crystal  symmetry  case  method  remark  result  experiment
Co3Fe4Si  R-3m  Cu at infinite dilution  r2SCAN  -  dilute heat of solution of Cu 0.58 eV; solution energy of Cu at the solubility limit 0.58 eV; Cu solute misfit volume ΔV 1.7 Å3; heat of solution at saturation minus that from the element 0.00 eV  -
Ti4AlSb2  I4/mcm  -  r2SCAN  the magnetic order is undecided  site magnetic moment (max.) 0.71 μB; μ_0M 0.32 T; absolute DOS spin polarization at E_F 24 %; energy advantage of parallel spin alignment over the best alternative arrangement 3 meV per magnetic atom  -
α-B2O3  P3121  -  HSEsol  -  volume 9.0 Å3/atom  volume = 9.05 Å³/atom (diffraction)
Zr3N4  R-3m  -  DD-r²SCANH with spin-orbit coupling  -  E_g^dir − E_g (DD-r2SCANH) 0.11 eV  -
Ca3SiO  I41/a  -  r²SCAN+rVV10  -  magnetization M 0.00 μ_B/atom  -
NbO5As  Pnma  -  r2SCAN  -  formation energy from the elements -2.11 eV atom⁻¹  -
Ni2Pr2Br  P63/mmc  -  r²SCAN+rVV10  4f levels left out  calculated energy band gap 0.00 eV  -
V8GeSi9As6  Pmm2  -  r2SCAN  -  crystal density 5.78 g/cm^3; decomposition energy (negative if stable) 46 meV/atom; cohesive energy (E_coh) 4.60 eV atom⁻¹; density of states at the Fermi energy 0.36 per eV per atom  -
Sn2O3  R-3  -  optB86b-vdW  -  magnetization M 0.00 μ_B/atom  -
Pt2AlGe  P21/c  -  PBEsol  -  magnetization M 0.00 μ_B/atom  -
TaMn7Sr8Se8O48  C2  -  r²SCAN+U  -  crystal density 4.83 g/cm^3; decomposition energy (negative if stable) 108 meV/atom  -
Cd2Zn2PSe2Br  P-3m1  -  r²SCAN+rVV10  -  formation energy from the elements -0.54 eV atom⁻¹  -
ScMnCoSbO6  R3  -  r2SCAN  -  shear elastic modulus 81 GPa; Young modulus 212 GPa  -
IrNi3As3Se5  P1  -  OFR2  -  crystal density 8.12 g/cm^3; density of states at the Fermi energy 0.56 per eV per atom  -
BiLiF6  P-1  -  HSE06+D3  -  volume 12.8 Å3/atom  BiLiF6 (R-3): volume = 13.55 Å³/atom (diffraction)
Ta8CaC8  Cmmm  -  r2SCAN  -  magnetization M 0.00 μ_B/atom  -
BeCdPo2  I-42d  -  HSE06  -  calculated energy band gap 1.12 eV  -
ZrIrZn  Cmcm  -  LDA  -  volume 16.0 Å3/atom  -
V5Zn5CdLi6SbO24  P1  -  PBEsol  -  magnetization M 0.00 μ_B/atom  -
TiAlO3F  P42/m  -  r2SCAN  -  shear elastic modulus 83 GPa; Young modulus 219 GPa  -
AcGe3  I4/mmm  (110) surface plane  r2SCAN  -  surface energy per unit area 0.70 J/m²  -
SnSO4  Pnma  -  HSEsol  -  calculated energy band gap 5.46 eV  -
W2AlLiN4  Pnnm  -  r2SCAN  -  shear elastic modulus 220 GPa; Young modulus 527 GPa  -
ZnO  P42/mnm  -  r2SCAN  -  shear elastic modulus 34 GPa; Young modulus 95 GPa  ZnO (P63mc): Young's modulus = 122 GPa (single crystal); ZnO (wurtzite, P63mc): shear modulus = 43 GPa (single crystal, average computed from measured stiffnesses)
Al4Re24Ta  I-43m  (110) surface plane  r2SCAN  -  surface energy per unit area 3.11 J/m²  -
V8Ag7O24  P1  -  r2SCAN  -  volume 12.7 Å3/atom  -
BaSc4Ru4  Pmmn  -  r2SCAN  -  volume 20.4 Å3/atom  -
Mo2Ta3Mg2Si2N10  R3m  -  r2SCAN  the magnetic order is undecided  site magnetic moment (max.) 0.11 μB; μ_0M 0.04 T; absolute DOS spin polarization at E_F 55 %  -
Ni3Sc  Cmcm  (111) surface plane  r2SCAN  -  surface energy per unit area 2.08 J/m²  -
Li15CuNi4P8O32  P1  -  r²SCAN+U  -  crystal density 3.01 g/cm^3; decomposition energy (negative if stable) 46 meV/atom  -
AuLa2  Pnma  (010) surface plane  PBEsol  -  work function Φ 2.90 eV  -
Hf3TiO2(AsO4)4  Cm  -  r2SCAN  -  crystal density 5.52 g/cm^3; decomposition energy (negative if stable) -1 meV/atom; cohesive energy (E_coh) 5.73 eV atom⁻¹  -